Calculations on AgInTe<sub>2</sub> [No. 115] with r2SCAN+rVV10 yield a formation energy from the elements of -0.32 eV/atom. In the lab, AgInTe2 (I-42d) shows a formation enthalpy of -115 kJ/mol (at 298 K, by electromotive force measurements).

Calculations on Sr<sub>2</sub>CaAl<sub>3</sub>Si<sub>3</sub> [No. 189] with r2SCAN meta-GGA yield a magnetic moment per atom of 0.00 Bohr magnetons per atom.

Calculations on LiMgC<sub>2</sub>N [No. 186] with r2SCAN+rVV10 yield a calculated E<sub>g</sub> (direct) of 2.78 eV.

With PBE force theorem, we obtain for Ti5Mn3N [P4/mmm] (transition: Néel) a Curie–Weiss temperature from the magnetic force theorem of 751 K.

With r2SCAN meta-GGA, we obtain for LuY<sub>2</sub>Rh<sub>3</sub>Pb<sub>3</sub> [No. 38] a calculated electronic band gap of 0.00 eV.

Calculations on Ra<sub>2</sub>BiCoO<sub>6</sub> [No. 139] with r2SCAN+U yield a magnetic moment per atom of 0.00 Bohr magnetons per atom.

With r2SCAN+U, we obtain for Fe<sub>2</sub>OF<sub>3</sub> [No. 38] a magnetic moment per atom of 0.17 Bohr magnetons per atom.

With r2SCAN meta-GGA, we obtain for Cr<sub>2</sub>VO<sub>4</sub>(AsO<sub>4</sub>) [No. 38] a calculated electronic band gap of 2.28 eV.

With DFT (PBE), we obtain for Lu2TiRe2Si4 [P21/c] a calculated electronic band gap of 0.00 eV.

Calculations on FeSc2CrN4 [C2] with a study of an altermagnet's splitting in HSE06 (with r2SCAN+rVV10's k-mesh correction) (remark: from a coarse k-mesh) yield an average altermagnetic spin splitting (HSE06) of 0.105 eV.

With r2SCAN+rVV10, we obtain for TlInCl<sub>2</sub> [No. 11] a formation energy from the elements of -1.09 eV/atom.

With r2SCAN+U, we obtain for LiGdW<sub>2</sub>O<sub>8</sub> [No. 13] a calculated E<sub>g</sub> (direct) of 4.09 eV.